| formula | space group | case | functional | volume [Å³ per atom] | expt. |
|---|---|---|---|---|---|
| L12 MnNi3 | - | -0.75% isotropic strain within the (001) plane | PBE | 11.3 | unstrained MnNi3 (Pm-3m): volume 11.60 Å³/atom (diffraction) |
| OsRuB4 | Pmm2, no. 25 | +2% isotropic strain within the (001) plane | PBEsol | 9.2 | - |
| CuPt-ordered GaP0.5As0.5 | - | - | PBEsol | 21.3 | - |
| WPtPd | Imm2, no. 44 | -1.2% isotropic strain within the (001) plane | PBEsol | 14.6 | - |
| Li3Cu2SbO6 | C2/m, no. 12 | - | PET-OMat-S (machine-learned potential) | 10.1 | - |
| Ga5AlP6 | Cm, no. 8 | -3% uniaxial deformation along [010] | GFN1-xTB (tight binding) | 22.0 | - |
| ScSi2TaO8 | I-4m2 | - | MACE-MPA-0 (machine-learned potential) | 10.8 | - |
| greenockite (CdS) | - | - | PBE | 26.2 | volume 25.12 Å³/atom (diffraction) |
| ordered HgS0.1Se0.8Te0.1 | Cm, no. 8 | - | PET-MAD-S 1.6 (machine-learned potential) | 29.9 | - |
| ordered W1.5Mo0.5IrCu | Pm, no. 6 | +1.5% isotropic strain within the (010) plane | PBEsol | 14.5 | - |
| ordered Si0.5Sn0.5 | Imm2, no. 44 | +1.2% isotropic strain within the (001) plane | MACE-MPA-0 (machine-learned potential) | 27.5 | - |
| PbSi3 | C2/m | - | PET-MAD-S 1.6 (machine-learned potential) | 24.4 | - |
| Tl2Te5 | I4/m | - | PET-OMAD-S (machine-learned potential) | 33.9 | - |
| Si | Pm-3m | +2% biaxial strain in the (111) plane | PBEsol | 16.0 | unstrained Si (Fd-3m): volume 20.02 Å³/atom (300 K, diffraction) |
| Cu2ZnSnS3Se | P1, no. 1 | P1 atomic arrangement with 50% mixed pairs | r2SCAN | 20.6 | - |
| NaCuHBr2 | Pmmm, no. 47 | P = 5 GPa | PET-OMat-S (machine-learned potential) | 17.1 | - |
| HoOs2Pb2 | I4/mmm, no. 139 | - | PBEsol | 22.4 | - |
| Pb2MgMoO6 | I4/m | - | PBE | 12.9 | - |
| WReS2Te2 | P-6m2 | - | r2SCAN+rVV10 | 21.8 | - |
| Mn5Fe5Si6 | Amm2, no. 38 | - | PBE | 11.9 | - |
| SrAl2TiO6 | R32 | at 1.5 GPa | vdW-DF | 10.6 | - |
| MgCdZn3O5 | R3m | -1.5% biaxial strain in the (10-10) plane | SevenNet-l3i5+D3(BJ) (machine-learned potential) | 12.8 | - |
| PbHfO3 | P4mm, no. 99 | +0.8% uniaxial deformation along [001] | PET-OMat-S (machine-learned potential) | 14.6 | unstrained PbHfO3 (Pbam): volume 13.97 Å³/atom (diffraction) |
| WMo3S7Te | P3m1 | -2% biaxial strain in the (0001) plane | PBE+D3(BJ) | 17.5 | - |